First-principles data

Calculations on Bi₂NdO₄I (P4/mmm) with DFT-PBEsol yield a cell volume per atom of 18.5 Å³/atom. As measured, Bi2NdO4I (P4/mmm) has a volume of 18.84 Å³/atom (diffraction).